DFT results

## Al2KNaSb8 (space group P2_1/m, #11)
AMSET without the carriers' screening of phonons (r²SCAN's bands fitted to HSE06's, with spin-orbit coupling) results
thermoelectric power from AMSET for 10¹⁹ electrons/cm³ at 600 K: -351 μV/K
intrinsic electron–polar-phonon scattering rate at 600 K: 51.7 per ps
ratio of POP to total scattering rate for electrons in the pristine crystal at T = 600 K: 78 %
AMSET n-type conductivity at 600 K for n = 10¹⁹ cm⁻³: 107 S/cm

## NbO11Ta3Tl2(11-1) surface (space group C2/c, #15)
r²SCAN results
ionization potential: 7.10 eV

## CuLuO3 (space group Pnma, #62)
r²SCAN+U results
highest magnetic moment on any atom: 0.86 μB
μ_0M_s: 0.00 T

## As2K5La3S2 (space group P-3m1, #164)
r²SCAN+rVV10 results
V/N: 41.8 Å3/atom

## GaKTe2 (space group C2/c, #15)
r²SCAN+rVV10 results
V/N: 35.1 Å3/atom

## Ag2MgTe2 (space group P-3m1, #164)
DD-r²SCANH with spin-orbit coupling results
calculated Eg: 1.36 eV

## Mo3Ta (space group Imma, #74)
r²SCAN results
modulus of elasticity in shear: 119 GPa
modulus of elasticity in tension: 310 GPa

## 2H-Te2W, temperature: 900, carriers: electrons, doping: 19
r²SCAN's bands with HSE06's correction to the gap (with spin-orbit coupling) results
calculated band gap including spin-orbit coupling: 1.18 eV
expt.: Te2W (1T' monolayer, Pmn21): band gap = 0.06 eV (monolayer, film, doped, ARPES)

## Bi2Ca7Sn2 (space group R-3m, #166), temperature: 900, bands: hse06, doping: 19
Boltzmann transport at a constant relaxation time (r²SCAN's bands fitted to HSE06's, with spin-orbit coupling) results
thermopower at 900 K for 10¹⁹ cm⁻³ hole doping within the constant scattering time approximation: 461 μV/K
hole conductivity effective mass at 900 K and a carrier concentration of 10¹⁹ cm⁻³: 2.54 mₑ
p-type complexity factor Nv*K* at 900 K and p = 10¹⁹ cm⁻³: 0.5
(S²σ)_max for hole doping (CRTA, τ = 10 fs, T = 900 K): 14.0 μW/(cm K²)
best-axis power factor S²σ at optimal hole doping at 900 K for a relaxation time of 10 fs: 19.0 μW/(cm K²)
p-type PF_best/PF_worst at 900 K and the optimal doping for the best axis: 4.0

## Co9Fe (space group P4/m, #83)
r²SCAN results
V/N: 10.9 Å3/atom

## Zr2Nb5Pb (space group P4/mmm)
r²SCAN results
crystal density: 8.88 g/cm^3
decomposition energy (negative if stable): 88 meV atom⁻¹
cohesive energy: 5.81 eV per atom
density of states at the Fermi level: 1.03 per eV per atom

## Ni9Sr (space group P-6, #174)
r²SCAN results
remark: the magnetic order is undecided
highest magnetic moment on any atom: 0.81 μB
μ_0M_s: 0.48 T
spin polarization ratio at the Fermi energy (absolute value): 67 %
ferromagnetic stabilization energy relative to the lowest competing magnetic order: 1 meV per magnetic atom

## Al7Ga4MgNb3O24 (space group Cm, #8)
r²SCAN results
formation energy per atom: -2.85 eV per atom

## Al2GeMgN4 (space group Cmc2_1, #36)
r²SCAN results
crystal density: 3.90 g/cm^3
cohesive energy: 5.14 eV per atom

## Co2W (space group Cmcm, #63), without spin polarization
r²SCAN results
formation energy per atom: 0.23 eV per atom

## Ca2Hf2O7Sr (space group Cmc2_1, #36)
HSE06 results
V/N: 13.7 Å3/atom

## Be5PoTe4 (space group R3m)
r²SCAN+rVV10 results
V/N: 22.9 Å3/atom

## Al4Na2O7 (space group P-3, #147)
PBEsol results
remark: without LO-TO splitting
top zone-centre optical mode: 973 cm-1

## Dy6O12Te (space group P2_1/c, #14)
r²SCAN results
formation energy per atom: -3.39 eV per atom

## Ga4Te11Zn9 (space group Pm, #6)
r²SCAN results
calculated minimum direct band gap: 0.39 eV
calculated band gap including spin-orbit coupling: 0.37 eV

## PtSn2O6 (space group P42/mnm), temperature: 300
Boltzmann equation in PET-MAD, on a structure that the potential relaxed and DFT didn't results
orientationally averaged κph at room temperature from the BTE with MLIP force constants: 24.83 W/m-K
phonon thermal conductivity in the direction of highest conductivity at room temperature from Boltzmann transport calculations with an ML potential: 29.80 W/m-K
smallest eigenvalue of κ_lat (ML potential, phonon BTE, T = 300 K): 22.34 W/m-K
κL anisotropy (max/min) at room temperature from the phonon BTE with an ML potential: 1.33
Tr(κL)/3 of the isotope-pure crystal at room temperature from the phonon Boltzmann equation with an ML interatomic potential: 25.58 W/m-K
average phonon linewidth-to-frequency ratio at room temperature from the Boltzmann transport equation with a machine-learned interatomic potential: 0.72 %

## GeMn2O12Ti3 (space group Cmmm, #65)
r²SCAN+U results
crystal density: 4.84 g/cm^3
decomposition energy (negative if stable): 14 meV atom⁻¹

## NiPSm (space group P6_3/mmc, #194)
phonons alone in r²SCAN, at 300 K results
r2SCAN electron mean free path at room temperature: 4.8 nm

## CdOZr3(021) surface (space group Cmcm, #63)
r²SCAN results
vacuum work function: 4.08 eV

## Al3CuNi (space group P-3m1, #164)
r²SCAN results
V/N: 14.0 Å3/atom

## O5SeW (space group P2_1/m, #11)
r²SCAN+D4 results
wavenumber of the softest optical phonon: 52 cm-1
highest zone-centre vibrational frequency including the LO shift: 1047 cm-1
total hyperbolic bandwidth: 586 cm-1
lowest IR-active phonon frequency: 105 cm-1

## P2RhRu2SiTi3 (space group Amm2, #38)
r²SCAN+rVV10 results
modulus of elasticity in shear: 110 GPa
modulus of elasticity in tension: 285 GPa

## Cs2GaORbS2(011) surface (space group P2_1/c, #14)
r²SCAN results
γ_surf: 0.18 J/m2

## NaO6ScTi2 (space group C2/c, #15)
r²SCAN results
modulus of elasticity in shear: 34 GPa
modulus of elasticity in tension: 91 GPa

## Pt6SbAsTe2 (space group R3m), spin-orbit: if heavy
the bands' velocities (r²SCAN, with PBEsol's spin-orbit correction) results
ħω_p (r2SCAN, incl. any SOC correction): 4.15 eV

## ordered MgSe0.5S0.5 (space group P-4m2, #115)
r²SCAN results
ion-clamped dielectric constant (r²SCAN): 4.01

## NaSb5Te8(001) surface (space group P2/m, #10)
r²SCAN+rVV10 results
ionization potential: 5.20 eV